ordered Zn0.25Hg0.75Te in R3m, no. 160 by hybrid DFT (HSE06) -> calculated bandgap 0.3 eV
KNaMg2Bi2 in P4mm by vdW-DF2 -> lowest zone-center optical phonon frequency (negative if imaginary) 47.70 cm-1
InY2AlN4 in I-4 by MACE-MPA-0+D3(BJ) (machine-learned potential) -> volume per atom 15 A^3/atom
tetragonal SrTiO3 in I4/mcm, +1.2% shear strain between [110] and [001] by DFT-LDA -> calculated bandgap 1.8 eV; vs lab value: SrTiO3 (perovskite, I4/mcm): band gap = 3.25 eV (single crystal, 8 K, time-gated photoluminescence)
EuVNiAs2 in I-4m2, no. 119 by DFT (r2SCAN) -> volume per atom 19 A^3/atom
CaThBr6 in C2/m, no. 12 by r²SCAN+D4 -> harmonic mean of the directional hole effective masses 1.888 mₑ
chalcopyrite ZnSiP2, uniaxial ε_[110] = -3%, ε⊥ = 0 by DFT (r2SCAN) -> mean distance to the closest neighbouring atom 2.254 angstrom, shortest bond length from P to its first coordination sphere 2.231 angstrom, largest P–ligand distance in the first coordination shell 2.343 angstrom
Na2SnGeBr6 in R3, no. 146 by MACE-MPA-0+D3(BJ) (machine-learned potential) -> formation energy from the elements -1.3 eV per atom
ordered Cd0.5Hg0.5Se in Cm, no. 8, ε_biax = +0.75% in the (001) plane by DFT (r2SCAN) -> strain energy 0.579 meV atom⁻¹, average in-plane stress (σxx + σyy)/2 (tensile > 0) 0.422 GPa
In3Ga2B2P7 in R3m, no. 160 by MS1 -> calculated bandgap 0.3 eV
BaMgBiF in P4/nmm by DFT (r2SCAN) (remark: without LO-TO splitting) -> top zone-centre optical mode 272 cm-1
rutile SnO2 by rev-vdW-DF2 -> volume per atom 12 A^3/atom; vs lab value: volume = 11.92 Å³/atom (diffraction)